Simulation summary

## PtRbCsI6 [F-43m]
PBEsol results
effective mass of electrons: 0.31 mₑ

## As2Te3 [C2/m], neutral arsenic-on-tellurium antisite defect (AsTe) (site 3 of 3), Te-rich case, periodic cell with 30 atoms
PBE+D3(BJ) results
remark: doubtful
E_form: 0.7 eV

## SnMg2GeO6 [R3], bismuth on the tin site (BiSn), site fraction 1/4
PBE results
cell parameter a: 5.223 Å
unit-cell parameter c: 14.02 Å
mean distance between the dopant and its 6 nearest neighbours: 2.244 Å
volume change per atom: 1.455 %

## Ga3AsSb2 [Cmc21], (110) surface, 4.1 Å film
MACE-MPA-0 (machine-learned potential) results
γ_surf: 0.4 J m-2

## Ge4S3Se5 [C2]
PBE results
cell parameter a: 11.24 Å
b-axis lattice constant: 5.926 Å
unit-cell parameter c: 11.11 Å
mass per unit volume: 3.873 g/cm³
mean nearest-neighbor separation: 2.320 Å
conventional unit cell angle β: 115.0 deg

## MoTiPdS6 [Cm], antimony on the sulfur site (SbS) (site 4 of 6), site fraction 1/18
r²SCAN+D3(BJ) results
N(E) within ~0.4 eV of EF: 0.266 states/eV per atom

## Ni2YSi2 [I4/mmm], (100) facet, slab thickness = 7.9 Å
SevenNet-0 (machine-learned potential) results
γ_surf: 1.4 J m-2

## perovskite RhLaO3, (100) facet, slab thickness = 8.6 Å
PET-MAD-S 1.6 (machine-learned potential) results
γ_surf: 1.5 J m-2

## Sn2GeSe6 [C2/m], neutral Se vacancy (next to 2 Ge and 1 Sn), 27-atom cell, from the pure elements
PET-MAD-S 1.6+D3(BJ) (machine-learned potential) results
E_form: 0.8 eV

## 3R-MoS2, two-dimensional structure, thickness 1 layer
LDA results
ionisation energy: 6.2 eV
experimental value: MoS2 (2H monolayer, P63/mmc): ionisation energy = 6.02 eV (monolayer, UPS)

## CoNiGe2 [Pmc21], (010) surface, 5.9 Å film
r2SCAN results
workfunction: 4.4 eV

## Al4Ag [P-6m2], gallium on the aluminum site (GaAl) (site 3 of 5), site fraction 1/32
PET-OMat-S (machine-learned potential) results
substitution energy E_sub: 0.1 eV